Simulation summary

Y15WPt16P16 (Fmm2) by r2SCAN → maximum local magnetic moment 1.05 μ_B, saturation magnetisation μ_0M_s 0.04 T
FeO2 (#136) by r2SCAN → maximum local magnetic moment 2.93 μ_B, saturation magnetisation μ_0M_s 0.00 T, energy by which FM order is favored over the best competing order -198 meV per magnetic atom
Ca2Ir3O8 (#166) by r2SCAN (remark: the magnetic order is undecided) → maximum local magnetic moment 0.14 μ_B, saturation magnetisation μ_0M_s 0.07 T, Fermi-level spin polarization magnitude 71 %
Mg3Ru2O7 (#12) by r2SCAN (remark: the magnetic order is undecided) → maximum local magnetic moment 0.88 μ_B, saturation magnetisation μ_0M_s 0.00 T
Ba2PrRuO6 (#12) by r2SCAN+rVV10 (remark: 4f moments left out) → maximum local magnetic moment 1.59 μ_B, saturation magnetisation μ_0M_s 0.00 T, energy by which FM order is favored over the best competing order -39 meV per magnetic atom [measured: Ba2PrRuO6 (P21/c): ordered moment = 2.2 μB (powder, for Pr, 7 K, neutron diffraction)]
CuRuO4 (#65) by r2SCAN → maximum local magnetic moment 0.65 μ_B, saturation magnetisation μ_0M_s 0.00 T, Fermi-level spin polarization magnitude 0.00 %, energy by which FM order is favored over the best competing order -33 meV per magnetic atom
Be35ReO36 (#8) by r2SCAN (remark: the magnetic order is undecided) → maximum local magnetic moment 0.36 μ_B, saturation magnetisation μ_0M_s 0.02 T, energy by which FM order is favored over the best competing order -1 meV per magnetic atom
Na12Co4NbO4(CO3)4(PO4)3 (#1) by HSE06 (remark: the magnetic order is undecided) → maximum local magnetic moment 2.63 μ_B, saturation magnetisation μ_0M_s 0.00 T, energy by which FM order is favored over the best competing order -2 meV per magnetic atom
Nb3VS6 (P6322) by r2SCAN+rVV10 (remark: the magnetic order is undecided) → maximum local magnetic moment 1.76 μ_B, saturation magnetisation μ_0M_s 0.00 T, Fermi-level spin polarization magnitude 0.00 %, energy by which FM order is favored over the best competing order -4 meV per magnetic atom
Ag8Hg7MoSb8Se16 (#1) by r2SCAN+rVV10 (remark: the magnetic order is undecided) → maximum local magnetic moment 1.89 μ_B, saturation magnetisation μ_0M_s 0.02 T, Fermi-level spin polarization magnitude 32 %, energy by which FM order is favored over the best competing order -1 meV per magnetic atom
Sc3Fe8Al (#160) by r2SCAN (remark: the magnetic order is undecided) → maximum local magnetic moment 2.59 μ_B, saturation magnetisation μ_0M_s 0.00 T, Fermi-level spin polarization magnitude 0.00 %, energy by which FM order is favored over the best competing order -1 meV per magnetic atom
Ti2V2SiC3 (#194) by r2SCAN → maximum local magnetic moment 0.24 μ_B, saturation magnetisation μ_0M_s 0.00 T, Fermi-level spin polarization magnitude 0.00 %, energy by which FM order is favored over the best competing order -4 meV per magnetic atom